| Compound | Space group | System | Theory | Remark | Result | experiment |
|---|---|---|---|---|---|---|
| Ti2SiGe | Pmma | +4.5% biaxial strain in the (100) plane, other dimensions held | PET-MAD-S 1.6 (machine-learned potential) | doubtful: it relaxed to a cell whose proportions differ from the given one's by over 8% | energy relative to the unstrained cell 33.82 meV/atom; mean in-plane stress, positive in tension 6.651 GPa | - |
| Zn₃SSeTe | Cm, #8 | - | GGA-PBE | - | shortest distance from Zn to its first shell of neighbours 2.362 Å; longest distance from Zn to its first shell of neighbours 2.654 Å | - |
| CrTaO₄ (chromium tantalate) | Cmmm, #65 | -3% biaxial strain parallel to (001) | MACE-MPA-0 (machine-learned potential) | - | energy relative to the unstrained cell 25.32 meV/atom; mean in-plane stress, positive in tension -12.44 GPa | - |
| CdHgSeTe | Pmm2, #25 | - | revTPSS | - | volume 32.4 Å³ per atom | - |
| Ga₂BC₂ | I4/mmm, #139 | - | PET-OMAD-S (machine-learned potential) | - | elastic constant C44 5.13 GPa | - |
| graphite (C) | P63/mmc | -1% biaxial strain in the (0001) plane | rev-vdW-DF2 | - | energy relative to the unstrained cell 7.288 meV/atom; mean in-plane stress, positive in tension -13.08 GPa | - |
| mu-Nb₆Co₇ | R3̄m, #166 | +1% biaxial strain parallel to (0001) | GGA-PBEsol | - | density of states within about 0.4 eV of the Fermi level 1.249 states/eV per atom; spin polarisation near the Fermi level -4.07 %; largest spin moment on one atom 0.849 μB; energy relative to the unstrained cell 2.956 meV/atom; mean in-plane stress, positive in tension 4.101 GPa | - |
| WP₂ (tungsten diphosphide) | C2/m, #12 | at a pressure of 4.5 GPa | GGA-PBE | - | volume 14.5 Å³ per atom | WP2 (C2/m) at ambient pressure: volume = 14.60 Å³/atom (diffraction) |
| Ca₃GeAs | Pm3̄m, #221 | - | MS2 | - | Poisson's ratio (Hill average) 0.238; longitudinal speed of sound in a polycrystal 4.810 km/s; transverse speed of sound in a polycrystal 2.818 km/s; elastic Debye temperature 290.8 K | - |
| CdSc₂O₄ | Fd3̄m, #227 | - | SevenNet-0+D3(BJ) (machine-learned potential) | - | shear modulus (Hill average) 50.08 GPa; Young's modulus (Hill average) 134.3 GPa; elastic constant C11 186.3 GPa; elastic constant C12 117.3 GPa; elastic constant C44 64.30 GPa; Poisson's ratio (Hill average) 0.341 | - |
| Li2TaNbO6 | Pmm2 | - | GGA-PBEsol | - | density 5.163 g/cm³; mean distance to the nearest neighbour 1.934 Å; lattice constant a 3.913 Å; lattice constant b 7.826 Å; lattice constant c 4.029 Å; mean distance from the Li site to its 12 nearest neighbours 2.686 Å | - |
| SnGeSi₂O₈ | Imm2, #44 | - | HSE06@PBE | - | calculated band gap 4.52 eV | - |
| BaNi₂P₂ | I4/mmm, #139 | +2% biaxial strain parallel to (001) | GGA-PBEsol | - | density of states within about 0.2 eV of the Fermi level 0.717 states/eV per atom; energy relative to the unstrained cell 4.602 meV/atom; mean in-plane stress, positive in tension 2.194 GPa | - |
| ordered Sn₀.₁₂₅Si₀.₈₇₅ | R3, #146 | at a pressure of 3 GPa | GGA-PBEsol | - | change in volume -3.439 % | - |
| ordered Sn₀.₅Ge₀.₂₅Si₀.₂₅ | Pm, #6 | under uniaxial strain of -2% in the [001] direction | DFT-LDA | - | volume 26.9 Å³ per atom | - |
| 4H-silicon carbide | - | - | r²SCAN | - | mean electronic relative permittivity 6.621 | electronic permittivity = 6.56 (4H, in the basal plane) |